First-principles data

BEEF-vdW gives InSm3O (space group Pm-3m) a volume of 25.9 A^3/atom.
GGA-PBEsol gives La3FeAl2O9 (space group Cmmm) (-0.8% uniaxial strain along [010]) an electronic density of states near the Fermi level (within about 0.4 eV) of 0.214 states/eV per atom, a spin polarization near the Fermi level of -78.69 % and a maximum local spin moment of 1.055 μB.
As measured, TaAl3 (I4/mmm) has a volume of 15.75 Å³/atom (293 K, diffraction). mBEEF gives D022 TaAl3 (space group I4/mmm) a volume of 15.4 A^3/atom.
DFT-LDA predicts that BiBaF6 (space group C2/m) has an electronic density of states near the Fermi level (within about 0.2 eV) of 0.442 states/eV per atom.
vdW-DF2 gives NaLiGe2Cl6 (space group R3) an E_f of -1.50 eV/atom.
optB86b-vdW predicts that ZnAg2La4Mg (space group R-3m) has an electronic density of states near the Fermi level (within about 0.2 eV) of 1.179 states/eV per atom.
GGA-PBEsol predicts that TiSiC2 (space group Pmc2_1) has a calculated energy band gap of 0.00 eV.
GFN1-xTB (tight binding) predicts that TaW3Se8 (space group P-6m2) (-2% uniaxial strain along [11-20]) has a volume of 18.5 A^3/atom.
MS-PBEl predicts that iridium oxide (space group Pa-3) (pressure: 10 GPa) has an electronic density of states near the Fermi level (within about 0.4 eV) of 0.605 states/eV per atom.
G0W0+BSE predicts that palmierite-type barium orthovanadate (+2% (0001) biaxial strain, out-of-plane dimension fixed) has a binding energy Eb of the lowest-energy direct exciton of 2.013 eV, a lowest dipole-allowed exciton energy of 4.459 eV and a BSE refractive index at 589 nm of 1.914.
r²SCAN predicts that SnSiGeO6 (space group P1) (+2.4% (010) biaxial strain, out-of-plane dimension fixed) has an E(ε) − E(0) of 2.782 meV per atom and a half-trace of the in-plane stress tensor (compression negative) of 1.751 GPa.
HSE06+BSE gives Ga2CaAsPO7 (space group R3) a binding energy Eb of the lowest-energy direct exciton of 0.962 eV, a lowest dipole-allowed exciton energy of 3.988 eV and a BSE refractive index at 589 nm of 1.915.